Computed values

zirconium manganese phosphide (ZrMnP) in Pnma was studied in DFT-PBE, where its site magnetic moment (max.) equals 1.95 Bohr magnetons, its net magnetization equals 0.52 T, its unsigned degree of spin polarisation at EF equals 23 % and its energetic preference for ferromagnetism over the lowest-lying alternative ordering equals 34 meV per magnetic atom. Experimentally, ZrMnP (Pnma) has a saturation moment per atom of 0.6333 μB (orthorhombic TiNiSi-type, single crystal, 50 K, magnetometry).
MoHg2P2S2 in P3m1 was studied in r2SCAN+rVV10, where its mass per unit volume equals 7.06 g/cm^3 and its formation energy ΔEcp relative to the most competing phases equals 29 meV/atom.
Within DFT-r2SCAN, europium palladium gold antimonide (EuPd2AuSb) in P4/nmm is found to have a bulk elastic modulus of 89 GPa.
sodium magnesium carbide (Na2MgC4) in P-4m2 was studied in DD-r2SCANH, where its DD-r2SCANH minimum direct gap minus fundamental gap equals 0.07 eV.
Within DFT-r2SCAN, K3CuF5 in C2/c is found to have a calculated smallest direct band-gap energy Eg,dir of 2.11 eV.
silver ruthenium fluoride (AgRuF6) in P42/mcm was studied in r2SCAN+rVV10, where its site magnetic moment (max.) equals 1.60 Bohr magnetons, its net magnetization equals 0.00 T and its energetic preference for ferromagnetism over the lowest-lying alternative ordering equals -1 meV per magnetic atom.
lithium nickel oxide (LiNiO2) in C2/m was studied in r2SCAN+U+rVV10, where its site magnetic moment (max.) equals 1.19 Bohr magnetons, its net magnetization equals 0.36 T, its unsigned degree of spin polarisation at EF equals 100 % and its energetic preference for ferromagnetism over the lowest-lying alternative ordering equals 12 meV per magnetic atom.
Cs5(N3)Se2 in C2/c was studied in DFT-r2SCAN, where its mass per unit volume equals 3.98 g/cm^3 and its crystal binding energy relative to isolated atoms equals 3.10 eV per atom.
Ca2CuO2Br2 in I4/mmm was studied in DFT-PBE, where its mean atomic volume equals 21.0 A^3/atom. As measured, Ca2CuO2Br2 (I4/mmm) has a volume of 18.52 Å³/atom (diffraction).
Within DFT-r2SCAN, intermetallic HfNiBi in F-43m is found to have a mass per unit volume of 12.35 g/cm^3, a crystal binding energy relative to isolated atoms of 4.67 eV per atom and a DOS at EF of 0.56 per eV per atom.
Within DD-RSH-CAM, beryllium chloride (BeCl2) in I-43m is found to have a calculated Eg^dir − Eg (DD-RSH-CAM) of 0.03 eV.
Within DFT-r2SCAN, cubic perovskite BaMnO3 is found to have an enthalpy of formation of -2.47 eV per atom.
Within r2SCAN+rVV10, magnesium vanadium oxide (Mg2V3O6) in C2/m is found to have a site magnetic moment (max.) of 1.69 Bohr magnetons, a net magnetization of 0.00 T and an energetic preference for ferromagnetism over the lowest-lying alternative ordering of -150 meV per magnetic atom.
lithium gadolinium tungsten oxide (LiGdW2O8) in P2/c was studied in r2SCAN+U, where its mass per unit volume equals 7.39 g/cm^3 and its formation energy ΔEcp relative to the most competing phases equals -11 meV/atom.
Within PBEsol+DMFT at 600 K, paramagnetic, manganese tin iodide (MnSnI4) in C2/m is found to have a maximum instantaneous local moment along a single axis (DMFT) of 4.88 Bohr magnetons, a largest screened local moment along one axis from paramagnetic DMFT of 4.9 Bohr magnetons and a paramagnetic DFT+DMFT gap of 2.5 eV.
lithium calcium gold germanide (LiCaAuGe) in F-43m was studied in DFT-PBE, where its mean atomic volume equals 19.1 A^3/atom.
barium platinum oxide (BaPtO3) in Pm-3m was studied in DFT-HSE06, where its calculated electronic band gap equals 0.00 eV.
Within DFT-r2SCAN, strontium copper fluoride (SrCuF6) in R-3m (remark: the magnetic order is undecided) is found to have a net magnetization of 0.12 μB/atom.
Within DFT-r2SCAN, thallium tantalum sulfide (Tl3TaS4) in R3c is found to have a mean atomic volume of 32.0 A^3/atom. Measurements on Tl3TaS4 (I-43m) find a volume of 28.20 Å³/atom (diffraction).
BeAlSiO4F in Cc was studied in DFT-r2SCAN, where its mean atomic volume equals 9.1 A^3/atom.
potassium aluminum silicide (KAlSi) in P-3m1 was studied in DFT-r2SCAN, where its bulk elastic modulus equals 15 GPa.
Within r2SCAN+rVV10, CsAlSiO4 in P63 is found to have a mean atomic volume of 16.0 A^3/atom. Experiment gives CsAlSiO4 (Pna21) a volume of 16.22 Å³/atom (diffraction).
Within r2SCAN+U, Ba2AgUO6 in I4/mmm is found to have a calculated smallest direct band-gap energy Eg,dir of 0.73 eV.
Fe(OH)2F in Cc was studied in DFT-r2SCAN, where its mean atomic volume equals 8.7 A^3/atom.
copper cobalt iron sulfide (CuCo4FeS6) in C222 was studied in DFT-r2SCAN, where its mean atomic volume equals 17.9 A^3/atom.
potassium tantalum selenide (K3TaSe6) in P1 was studied in DFT-PBEsol, where its mass per unit volume equals 4.11 g/cm^3.
Within DFT-r2SCAN, Cs2SF6 in Pc is found to have a mean atomic volume of 21.4 A^3/atom.
thallium silver selenide (TlAgSe) in Pnma was studied in DFT-r2SCAN, where its mass per unit volume equals 8.74 g/cm^3, its formation energy ΔEcp relative to the most competing phases equals -10 meV/atom and its crystal binding energy relative to isolated atoms equals 2.81 eV per atom. Experimentally, it has a density of 8.93 g/cm³ (TiNiSi type, X-ray diffraction).
barium titanium molybdenum oxide (Ba2TiMoO6) in P4/mmm was studied in DFT-r2SCAN, where its site magnetic moment (max.) equals 0.93 Bohr magnetons, its net magnetization equals 0.00 T, its unsigned degree of spin polarisation at EF equals 0.0 % and its energetic preference for ferromagnetism over the lowest-lying alternative ordering equals -40 meV per magnetic atom.
Within r2SCAN+rVV10, titanium nickel arsenide (TiNiAs) in Pnma is found to have a mass per unit volume of 7.45 g/cm^3, a formation energy ΔEcp relative to the most competing phases of -45 meV/atom, a crystal binding energy relative to isolated atoms of 5.15 eV per atom and a DOS at EF of 0.64 per eV per atom.
calcium nitride (Ca3N2) in F-43m was studied in DFT-r2SCAN, where its enthalpy of formation equals -0.79 eV per atom. In the lab, Ca3N2 (hexagonal) shows a formation enthalpy of -432 kJ/mol.
Within r2SCAN+U, CoGeO3 in R-3 is found to have a calculated electronic band gap of 3.10 eV.